Simulation summary

1. tetragonal CHN (I4mm, #107): M05-2X theoretical smallest direct gap 12.00 eV
2. HgMg3Se2Te2 (R3m, #160): HSE theoretical smallest direct gap 1.364 eV
3. Ca2HgO2I2 (C2/m): DFT-LDA theoretical smallest direct gap 2.456 eV
4. Ba2ZnS3 (Pnma, #62), +1.6% biaxial strain in the (001) plane: GW (G0W0 from r2SCAN) theoretical smallest direct gap 3.245 eV; vs measured: unstrained Ba2ZnS3 (Pnma): band gap = 3.18 eV (powder, optical absorption spectrum)
5. Cs2Ca2AsSb (P4mm): PBEsol+D3(BJ)+U+SOC theoretical smallest direct gap 1.506 eV
6. In7GaTe3Se5 (P3m1, #156), at 3 GPa: HSE06+D3 theoretical smallest direct gap 0.773 eV
7. Cs2PtF6 (Fm-3m): r²SCAN theoretical smallest direct gap 3.343 eV
8. SeS (P1, #1), +2% biaxial strain in the (001) plane: DSH theoretical smallest direct gap 3.634 eV
9. Sn2PtS3Se3 (P3m1, #156), -0.5% uniaxial strain along [1-100]: HSE06+D3 theoretical smallest direct gap 1.951 eV, energy relative to the unstrained cell 0.247 meV/atom, uniaxial stress, positive in tension -0.648 GPa
10. Ag2Zn2AlGaSe6 (P1, #1): DD-RSH-CAM+SOC theoretical smallest direct gap 1.756 eV
11. BaAg2GeS3Se (P21), -1% biaxial strain in the (100) plane: HSE theoretical smallest direct gap 1.602 eV, energy relative to the unstrained cell 0.973 meV/atom, mean in-plane stress, positive in tension -0.553 GPa
12. chalcopyrite CdSnAs2: HSE theoretical smallest direct gap 0.235 eV; vs measured: band gap = 0.26 eV (chalcopyrite, 0 K)
13. HgTe (P42/mnm, #136): HSE12 theoretical smallest direct gap 0.258 eV; vs measured: HgTe (F-43m): band gap = 0.0 eV (300 K)
14. OsO2F4 (P61, #169), +0.5% biaxial strain in the (0001) plane: HSE06+D3(BJ) theoretical smallest direct gap 3.858 eV
15. La2WO6 (C2/m, #12): HSE theoretical smallest direct gap 3.130 eV
16. Cs5AuO2Te (P4/mmm, #123), -0.75% uniaxial strain along [001]: ωB97X theoretical smallest direct gap 6.258 eV, median energy of the optical transitions 12.01 eV